Computed values

| Formula | Space group | Method | Atomic volume [Å³ per atom] | measured |
|---|---|---|---|---|
| cesium aluminate | Fd-3m | r2SCAN | 16.8 | volume = 16.60 Å³/atom (diffraction) |
| wurtzite-stannite copper cadmium germanium sulfide | Pmn2_1 | HSE06 | 20.1 | volume = 19.85 Å³/atom (diffraction) |
| Y2Se | Cmcm | r²SCAN+rVV10 | 27.6 | - |
| Sc4Mg3Zn | P4/mmm | r2SCAN | 22.0 | - |